Compound	Space group	System	Theory	Remark	Result	lab value
Tl2SrO4	Pnma, No. 62	-	DFT-r2SCAN	-	volume 15 Å^3/atom	volume = 14.30 Å³/atom (diffraction)
Ba3Zn5	P6_3/mmc, No. 194	-	r2SCAN+rVV10	-	volume 27 Å^3/atom	-
SmPt3Cu2	P6/mmm, No. 191	neutral vacant Cu site	DFT-r2SCAN	4f moments left out	ΔM_tot per vacancy 0.00 μB	-
La4Cu3Si(102) surface	Pm, No. 6	-	DFT-r2SCAN	-	surface energy 0.9 J/m^2	-
Mg5O(OH)8	P-3m1, No. 164	-	r2SCAN+rVV10	-	formation energy -2.0 eV atom⁻¹	-
MnPt4Zn3	I4/mmm, No. 139	-	DFT-r2SCAN	-	formation energy E_f of the most favorable swap defect between two different elements 0.07 eV	-
ReCd8Zn7Si16P32	C2, No. 5	-	DFT-HSE06	-	calculated band gap 0.8 eV	-
MgRhBi2(20-21) surface	P-3m1, No. 164	-	DFT-r2SCAN	-	work function 4.1 eV	-
Sm3TmO6	Ia-3, No. 206	-	DFT-HSE06	-	density 7.57 g/cc; formation energy ΔEcp relative to the most competing phases 10 meV per atom	-
zircon-type lutetium vanadate(100) surface	I4_1/amd, No. 141	-	band alignment (HSE06, as a correction to r2SCAN)	-	ΔEc relative to GaN (HSE06) -1.05 eV; HSE06 VBO for holes coming from GaN 2.44 eV; limiting energy barrier from GaN at the lowest-energy facet with the HSE06 hybrid functional -1.05 eV	-
Y3CdN	Imma, No. 74	-	DFT-r2SCAN	-	density 5.85 g/cc; formation energy ΔEcp relative to the most competing phases -57 meV per atom; atomisation energy per atom 4.65 eV atom⁻¹; density of states at the Fermi energy 0.13 per eV per atom	-
Hf3N(10-10) surface	R-3c, No. 167	-	DFT-r2SCAN	-	work function 3.2 eV	-
Ti4NbIn3(201) surface	P4/mmm, No. 123	-	DFT-r2SCAN	-	surface energy 1.7 J/m^2	-
BiSc3Te2	Cmcm, No. 63	-	r2SCAN+rVV10	-	net magnetic moment μ 0.0 μB per atom	-
Sc3VN4	Cmmm	-	DFT-r2SCAN	-	maximum on-site magnetic moment 1.26 μB; μ_0M_s 0.00 T; absolute spin polarisation at the Fermi level 0.00 %; energy by which FM order is favored over the best competing order -55 meV per magnetic atom	-
ZnSb2F8	C2/m	ion: Ni2+, site: Zn	NEVPT2	-	Ni(II) ³T2 crystal-field band energy 0.86 eV; E(³T_1(F)) of Ni²⁺ 1.47 eV; energy of the ³T_1(³P) absorption band of Ni²⁺ 3.16 eV	-
LHO	P2_1/c, No. 14	-	DFT-r2SCAN	-	net magnetic moment μ 0.0 μB per atom	-
MgTe2O5(001) surface	Pbcn, No. 60	-	r2SCAN+rVV10	-	electron affinity at the semilocal level 2.00 eV; ionisation energy I at the semilocal level 4.69 eV	-
Ba2Zn3As2O2	I4/mmm	-	DFT-HSE06	-	formation energy -1.4 eV atom⁻¹	-
Bi6O8S	R-3, No. 148	-	DFT-HSE06	-	calculated lowest direct bandgap 3.22 eV; density 8.11 g/cc; formation energy ΔEcp relative to the most competing phases 43 meV per atom	-
CdSb4Se7	P-3m1, No. 164	-	r2SCAN+D4	-	calculated band gap 0.3 eV	-
SrMgO2	P4/mmm, No. 123	-	DFT-r2SCAN	-	volume 14 Å^3/atom	-
ScCu4Sn	F-43m, No. 216	-	DFT-r2SCAN	-	volume 14 Å^3/atom	-
KSbSe2	P-1, No. 2	-	an optimally tuned hybrid (PBE-based, with a spin-orbit correction)	-	min. direct gap minus Eg (optimally tuned hybrid DFT) 0.02 eV	-
Ba2Ca2Al15	R-3m, No. 166	-	DFT-r2SCAN	-	γ (most stable face and termination) 0.51 J/m^2	-
Ti2HgN	P6_3/mmc, No. 194	-	DFT-PBEsol	-	formation energy -1.2 eV atom⁻¹	-
Pr3Au5In	Pmn21	-	DFT-r2SCAN	4f levels left out	calculated band gap 0.0 eV	-
SrZnAsF(102) surface	P4/nmm, No. 129	-	the study of adsorption in HSE06+D4 (starting from r2SCAN's structures)	at this coverage	HSE06-D4 Ead of H 0.99 eV	-
titanium diarsenide	Pnnm, No. 58	-	DFT-r2SCAN	-	density 6.36 g/cc; formation energy ΔEcp relative to the most competing phases 11 meV per atom; atomisation energy per atom 4.17 eV atom⁻¹; density of states at the Fermi energy 0.18 per eV per atom	-
TlNi2S2	I4/mmm, No. 139	-	DFT-r2SCAN	-	bulk modulus B 52 GPa	-
CsKGeS2	P-1, No. 2	-	r2SCAN+rVV10	-	volume 33 Å^3/atom	-
TaPd	P4/nmm, No. 129	-	RPA on RPBE's orbitals, for r2SCAN's lowest face	-	RPA surface energy 2.36 J/m^2	-